Calculated properties

Q: What does HSE06+D3(BJ) give for the (10-10) wurtzite zinc selenide surface (10.3 Å film)?
A: The E_vac − E_CBM is 3.40 eV.
In experiments on ZnSe (F-43m), the electron affinity is 4.09 eV (approximate value).

Q: What does DFT-LDA give for a sheet of In2SeS (R3m) (4 layers) (remark: doubtful)?
A: The E_vac − E_CBM is 5.00 eV.

Q: What does PBE0@PBE give for the (11-20) calcium cyanamide surface (R-3m) (3.7 Å film)?
A: The E_vac − E_CBM is 1.23 eV.

Q: What does WC give for the (110) 3C-gallium phosphide surface (5.8 Å film)?
A: The E_vac − E_CBM is 5.05 eV.
Experiment gives it an electron affinity of 3.74 eV ((110) face, photoemission ionisation energy less the band gap).